Computed values

DFT (r2SCAN) predicts that AgCuGa2O4 [P-6m2] (at 4.5 GPa) has a softest optical mode frequency at q = 0 (negative if unstable) of 40.31 cm^-1.
PET-OMAD-S (machine-learned potential) predicts that MgNb2Ni3 [P4/mmm] (biaxial ε_∥ = +1.6%, (001) plane) has a softest optical mode frequency at q = 0 (negative if unstable) of 86.50 cm^-1.
DFT (PBEsol) predicts that Cd4ZnSeTe4 [I-4m2] (biaxial ε_∥ = -2.25%, (001) plane) has a softest optical mode frequency at q = 0 (negative if unstable) of 27.58 cm^-1.
DFT (PBEsol) predicts that Sr2AlTaO6 [I4/m] (remark: doubtful) has a softest optical mode frequency at q = 0 (negative if unstable) of -40.43 cm^-1.
DFT (r2SCAN) predicts that Cu3Ni3Sn2 [Fmmm] (biaxial ε_∥ = +3%, (100) plane) has a softest optical mode frequency at q = 0 (negative if unstable) of 21.75 cm^-1.
DFT (PBEsol) gives paratellurite (TeO2) (biaxial ε_∥ = -2%, (110) plane) a softest optical mode frequency at q = 0 (negative if unstable) of 65.76 cm^-1, an ε_∞ (isotropic average) of 6.312 and a directionally averaged long-wavelength refractive index of 2.512. Experimentally, unstrained TeO2 (P41212) has a refractive index of 2.26 (at 633 nm). Experimentally, unstrained TeO2 (alpha, tetragonal paratellurite, P41212) has an electronic permittivity of 5.38 (single crystal, along c, 300 K, FT-IR reflectance).
hybrid DFT (HSE06) gives CoBiTe [Pmn21] a softest optical mode frequency at q = 0 (negative if unstable) of 85.60 cm^-1.
DFT (PBEsol) predicts that CaThF6 [Fm-3m] has a softest optical mode frequency at q = 0 (negative if unstable) of 29.45 cm^-1, an ε_∞ (isotropic average) of 1.928, a directionally averaged long-wavelength refractive index of 1.389 and a birefringence (n_e − n_o) of 0.000.